Simulation summary

Within rev-vdW-DF2, the HfZrC<sub>2</sub>(110) surface [P4/mmm] (t<sub>film</sub> = 6.9 Å) (remark: doubtful: it includes the strain energy of another functional's geometry) is found to have a γ<sub>surf</sub> of 2.02 J m⁻².
Within DFT-r2SCAN, the neutral Co<sub>Ni</sub> defect in CoNi [R-3m] (supercell size: 32 atoms, chemical potential limit: Ni-rich) is found to have a defect formation energy of -0.05 eV.
Within DFT-PBEsol, Mg4S3Te [Pm] is found to have a mass per unit volume of 2.685 g/cm³, a nearest-neighbor distance averaged over all atoms of 2.487 Å, a lattice constant a of 9.665 Å, a lattice constant b of 4.171 Å, a c of 9.871 Å and a lattice angle β of the conventional cell of 93.89 degrees.
An isolated sheet of SnSeTe [P3m1] (4-layer) was studied in DFT (LDA) (remark: doubtful), where its electron work function equals 5.27 eV.
Within DFT-r2SCAN, the neutral Al<sub>In</sub> defect in In<sub>2</sub>AlGaP<sub>3</sub>As [Amm2] (32 atoms per supercell, pure elements as reference) is found to have a defect formation energy of -0.68 eV.
KZnBi [P4/nmm] was studied in rSCAN, where its calculated band-gap energy equals 0.00 eV.
Within rVV10, the zincblende TlBi(110) surface (t<sub>film</sub> = 9.7 Å) is found to have an electron work function of 4.33 eV.
The (010) face of TiSiO<sub>4</sub> (titanium orthosilicate) [Cmmm] (t<sub>film</sub> = 9.4 Å) was studied in DFT (LDA), where its conduction band minimum below the vacuum level equals 7.07 eV.
the W<sub>3</sub>Ge<sub>2</sub>Si<sub>4</sub>(001) surface [C2/m] (t<sub>film</sub> = 13.7 Å) was studied in PBE+SOC, where its average DOS within approximately ±0.2 eV of the Fermi level equals 0.505 states/eV per atom.
As measured, ZnO (P63mc) has a volume of 11.90 Å³/atom (293 K, diffraction). Within DFT-PBEsol, zincite (zinc monoxide) is found to have a cell volume per atom of 11.8 Å³ per atom.
Measurements on the (110) surface of GaSb (F-43m) find an electron affinity of 4.06 eV (single crystal, (110) face, photoelectric threshold minus gap). Within DFT-PBEsol, the zincblende gallium(III) antimonide(110) surface [F-43m] (t<sub>film</sub> = 17.3 Å) is found to have a conduction band minimum below the vacuum level of 4.10 eV.
Within DFT (LDA), the InGaAlN<sub>3</sub>(001) surface [P2<sub>1</sub>] (t<sub>film</sub> = 9.8 Å) is found to have an ionization potential (IP) of 6.33 eV.
The Ti<sub>Zr</sub> defect in rocksalt zirconium(III) nitride [Fm-3m] (1 out of 16) was studied in DFT-PBEsol, where its substitution energy E<sub>sub</sub> equals 0.43 eV.
The Ta<sub>Sn</sub> defect in SnSiO<sub>4</sub> [I4<sub>1</sub>/amd] (x_Ta = 25%) was studied in DFT-PBE, where its calculated widest DOS gap near the Fermi level E<sub>F</sub> equals 2.085 eV and its calculated E<sub>gap</sub> (HOMO-LUMO) equals 0.000 eV.
Within DFT-r2SCAN, a neutral Ti vacancy in Ti2Cd [I4/mmm] (27-atom cell) is found to have an average DOS within approximately ±0.4 eV of the Fermi level of 0.797 states/eV per atom.
The (311) face of ThB<sub>6</sub> (thorium hexaboride) [Pm-3m] (t<sub>film</sub> = 3.7 Å) was studied in DFT-r2SCAN, where its nearest-neighbor distance averaged over all atoms equals 1.811 Å, its film thickness (nucleus to nucleus) equals 3.347 Å and its separation of the closest pair of atoms equals 1.626 Å.